BLYP run on Ag3In (I4/mmm), +0.8% uniaxial strain along [001] finished: volume per atom = 20.7 Å³ per atom [experiment: unstrained Ag3In (Pm-3m): volume 17.79 Å³/atom (diffraction)]
PET-OMAD-S (machine-learned potential) run on H4Hg2N2BrCl (Pmm2, orthorhombic) finished: volume per atom = 15.4 Å³ per atom